Simulation summary

With r2SCAN, we obtain for B2 OsZr a cell volume per atom of 18 A^3/atom. In experiments on it, the volume is 17.37 Å³/atom (diffraction).
With r2SCAN, we obtain for Co5Ta3B2 [P4/mbm] an in-plane strain for the best simple symmetry-conserving match to (001)-oriented MgAl2O4 of 8.1 %.